Calculated properties

Crystal, Symmetry, System, experiment, Method, Result
TiZrSr2O6, "P4/mmm, #123", at 3 GPa, -, DFT (PBE), length of lattice vector a 5.691 Å; lattice parameter c 4.060 Å; theoretical density 5.181 g/cm³; mean distance to the closest neighbouring atom 2.153 Å; shortest O–X distance (X in the first shell) 1.949 Å; largest O–ligand distance in the first coordination shell 2.075 Å
SnAuZnLi, "F-43m, #216", at 3 GPa, -, DFT (r2SCAN), length of lattice vector a 6.459 Å; theoretical density 9.565 g/cm³; mean distance to the closest neighbouring atom 2.797 Å; shortest Sn–X distance (X in the first shell) 2.797 Å; largest Sn–ligand distance in the first coordination shell 2.797 Å; volumetric change -3.469 %
Co2NiSi6, P-3m1, +1.2% uniaxial strain along [0001], -, DFT (PBE), length of lattice vector a 3.790 Å; lattice parameter c 9.482 Å; theoretical density 4.859 g/cm³; mean distance to the closest neighbouring atom 2.320 Å; shortest Si–X distance (X in the first shell) 2.308 Å; largest Si–ligand distance in the first coordination shell 2.698 Å
Al3Ga3NP5, "Cm, #8", +2% uniaxial strain along [010], -, DFT (PBE), length of lattice vector a 13.96 Å; unit-cell edge length b 3.863 Å; lattice parameter c 8.957 Å; theoretical density 3.286 g/cm³; mean distance to the closest neighbouring atom 2.239 Å; shortest Ga–X distance (X in the first shell) 2.032 Å
HgCd2MgTe4, "Cm, #8", -, -, DFT (r2SCAN), length of lattice vector a 17.13 Å; unit-cell edge length b 4.627 Å; lattice parameter c 7.979 Å; theoretical density 5.698 g/cm³; mean distance to the closest neighbouring atom 2.821 Å; cell angle beta (conventional cell) 117.8 degrees
Mg2CdZnSe4, P4/mmm, -0.75% biaxial strain in the (110) plane, -, DFT (r2SCAN), length of lattice vector a 5.496 Å; lattice parameter c 5.469 Å; theoretical density 5.452 g/cm³; mean distance to the closest neighbouring atom 2.734 Å; shortest Se–X distance (X in the first shell) 2.734 Å; largest Se–ligand distance in the first coordination shell 2.748 Å
GaInO3, "Cm, #8", +0.75% uniaxial strain along [010], -, DFT (PBEsol), length of lattice vector a 12.47 Å; unit-cell edge length b 3.254 Å; lattice parameter c 6.026 Å; theoretical density 6.397 g/cm³; mean distance to the closest neighbouring atom 1.943 Å; shortest O–X distance (X in the first shell) 1.851 Å
Sn5Cr3Er2, "C2/c, #15", -, -, DFT (PBE), length of lattice vector a 15.19 Å; unit-cell edge length b 10.45 Å; lattice parameter c 6.103 Å; cell angle beta (conventional cell) 113.5 degrees
Si4GeSn3, Cmm2, -0.8% biaxial strain in the (001) plane, -, DFT (r2SCAN), length of lattice vector a 8.173 Å; unit-cell edge length b 8.280 Å; lattice parameter c 5.969 Å; theoretical density 4.449 g/cm³; mean distance to the closest neighbouring atom 2.479 Å; shortest Ge–X distance (X in the first shell) 2.448 Å
NaCl-type CuO, -, at 4 GPa, "CuO (tenorite, C2/c) at ambient pressure: density 6.5 g/cm³", DFT (PBEsol), length of lattice vector a 4.151 Å; theoretical density 7.386 g/cm³; mean distance to the closest neighbouring atom 2.076 Å; shortest O–X distance (X in the first shell) 2.076 Å; largest O–ligand distance in the first coordination shell 2.076 Å; volumetric change -1.724 %
SnPbSe2, R-3m, -, -, DFT (PBEsol), length of lattice vector a 4.260 Å; lattice parameter c 20.89 Å; theoretical density 7.343 g/cm³; mean distance to the closest neighbouring atom 2.997 Å; shortest Sn–X distance (X in the first shell) 2.980 Å; largest Sn–ligand distance in the first coordination shell 2.980 Å
PdAuSn2, P-3m1, -1% uniaxial strain along [0001], -, DFT (PBEsol), length of lattice vector a 4.175 Å; lattice parameter c 5.534 Å; theoretical density 10.75 g/cm³; mean distance to the closest neighbouring atom 2.746 Å; shortest Pd–X distance (X in the first shell) 2.739 Å; largest Pd–ligand distance in the first coordination shell 2.767 Å
CdPb3S2Te2, "P4/mmm, #123", -, -, DFT (PBE), length of lattice vector a 4.363 Å; lattice parameter c 12.61 Å; theoretical density 7.286 g/cm³; mean distance to the closest neighbouring atom 3.083 Å
Si2C3, "R3m, #160", at 9 GPa, -, DFT (PBEsol), length of lattice vector a 2.767 Å; lattice parameter c 40.55 Å; theoretical density 3.417 g/cm³; mean distance to the closest neighbouring atom 1.719 Å; shortest Si–X distance (X in the first shell) 1.754 Å; largest Si–ligand distance in the first coordination shell 1.933 Å
Al2NP, R3m, -, -, DFT (r2SCAN), length of lattice vector a 3.458 Å; lattice parameter c 17.35 Å; theoretical density 2.743 g/cm³; mean distance to the closest neighbouring atom 2.025 Å; shortest P–X distance (X in the first shell) 2.244 Å; largest P–ligand distance in the first coordination shell 2.337 Å
ZrY2Ba, "P-6m2, #187", -, -, DFT (PBEsol), length of lattice vector a 3.530 Å; lattice parameter c 11.80 Å; theoretical density 5.296 g/cm³; mean distance to the closest neighbouring atom 3.328 Å; shortest Ba–X distance (X in the first shell) 3.530 Å; largest Ba–ligand distance in the first coordination shell 3.927 Å
Zr3CN2, C2/m, -, -, DFT (PBE), length of lattice vector a 17.02 Å; unit-cell edge length b 3.281 Å; lattice parameter c 5.685 Å; theoretical density 6.962 g/cm³; mean distance to the closest neighbouring atom 2.301 Å
Ag2I3, "R-3c, #167", at 4 GPa, -, DFT (PBE), length of lattice vector a 7.232 Å; lattice parameter c 19.56 Å; theoretical density 6.706 g/cm³; mean distance to the closest neighbouring atom 2.900 Å; shortest Ag–X distance (X in the first shell) 2.900 Å; largest Ag–ligand distance in the first coordination shell 2.928 Å
V3O5F, "Pc, #7", -, -, PBE+U, length of lattice vector a 4.574 Å; unit-cell edge length b 4.574 Å; lattice parameter c 10.30 Å; cell angle beta (conventional cell) 116.1 degrees
In2GaAlO6, R3, +3% uniaxial strain along [11-20], -, DFT (PBEsol), length of lattice vector a 5.207 Å; lattice parameter c 13.50 Å; theoretical density 6.510 g/cm³; mean distance to the closest neighbouring atom 1.962 Å; shortest O–X distance (X in the first shell) 1.888 Å; largest O–ligand distance in the first coordination shell 2.305 Å
AgCo, "P-6m2, #187", -, -, DFT (PBEsol), length of lattice vector a 2.666 Å; lattice parameter c 4.483 Å; theoretical density 10.04 g/cm³; mean distance to the closest neighbouring atom 2.666 Å
MnIr, "P4/mmm, #123", -2.4% biaxial strain in the (001) plane, "unstrained MnIr (P4/mmm): a = 2.726, c = 3.643 Å (diffraction)", DFT (PBEsol), length of lattice vector a 2.600 Å; lattice parameter c 3.643 Å; theoretical density 16.66 g/cm³; mean distance to the closest neighbouring atom 2.588 Å; shortest Ir–X distance (X in the first shell) 2.588 Å; largest Ir–ligand distance in the first coordination shell 2.600 Å
NbPCl, "P-6m2, #187", at 1.5 GPa, -, PBE+D3(BJ), length of lattice vector a 3.233 Å; lattice parameter c 23.73 Å; theoretical density 4.927 g/cm³; mean distance to the closest neighbouring atom 2.490 Å; shortest Nb–X distance (X in the first shell) 2.427 Å; largest Nb–ligand distance in the first coordination shell 2.538 Å
Ti2ZrHfN4, "R3m, #160", +2% biaxial strain in the (0001) plane, -, DFT (PBE), length of lattice vector a 3.190 Å; lattice parameter c 30.08 Å; theoretical density 7.917 g/cm³; mean distance to the closest neighbouring atom 2.211 Å; shortest Zr–X distance (X in the first shell) 2.270 Å; largest Zr–ligand distance in the first coordination shell 2.308 Å
Fe8NiCa4O17, "P1, #1", -, -, PBE+U, length of lattice vector a 6.038 Å; unit-cell edge length b 6.050 Å; lattice parameter c 11.49 Å
Al2In2BN5, "R3m, #160", at 3 GPa, -, DFT (PBE), length of lattice vector a 3.181 Å; lattice parameter c 39.63 Å; theoretical density 5.227 g/cm³; mean distance to the closest neighbouring atom 1.835 Å; shortest N–X distance (X in the first shell) 1.470 Å; largest N–ligand distance in the first coordination shell 2.150 Å
SnSiGeAs4, "P2, #3", -, -, DFT (PBE), length of lattice vector a 5.440 Å; unit-cell edge length b 11.34 Å; lattice parameter c 5.673 Å; theoretical density 4.927 g/cm³; mean distance to the closest neighbouring atom 2.478 Å; cell angle beta (conventional cell) 90.06 degrees
orthorhombic NiTiSi, -, +3% uniaxial strain along [010], "NiTiSi (Pnma): a = 6.148, b = 3.67, c = 7.017 Å (diffraction, on the paper's own axes)", DFT (PBE), length of lattice vector a 6.104 Å; unit-cell edge length b 3.773 Å; lattice parameter c 6.972 Å; theoretical density 5.570 g/cm³; mean distance to the closest neighbouring atom 2.421 Å; shortest Si–X distance (X in the first shell) 2.331 Å
ZrTi3CrN5, "I4mm, #107", -, -, DFT (PBEsol), length of lattice vector a 3.032 Å; lattice parameter c 21.24 Å; theoretical density 6.069 g/cm³; mean distance to the closest neighbouring atom 2.056 Å; shortest Ti–X distance (X in the first shell) 2.001 Å; largest Ti–ligand distance in the first coordination shell 2.266 Å
zircon-type ScPO4, I41/amd, -1% biaxial strain in the (001) plane, "unstrained ScPO4 (tetragonal, I41/amd): a = 6.578, c = 5.79 Å, density 3.7 g/cm³", DFT (PBEsol), length of lattice vector a 6.519 Å; lattice parameter c 5.824 Å; theoretical density 3.755 g/cm³; mean distance to the closest neighbouring atom 1.640 Å; shortest P–X distance (X in the first shell) 1.543 Å; largest P–ligand distance in the first coordination shell 1.543 Å
KScSTe, R3m, +0.75% uniaxial strain along [11-20], -, DFT (PBE), length of lattice vector a 4.056 Å; lattice parameter c 23.40 Å; theoretical density 3.624 g/cm³; mean distance to the closest neighbouring atom 2.867 Å; shortest S–X distance (X in the first shell) 2.664 Å; largest S–ligand distance in the first coordination shell 2.679 Å
InMnF5, "Cmcm, #63", -, -, PBE+U, length of lattice vector a 4.028 Å; unit-cell edge length b 10.72 Å; lattice parameter c 10.32 Å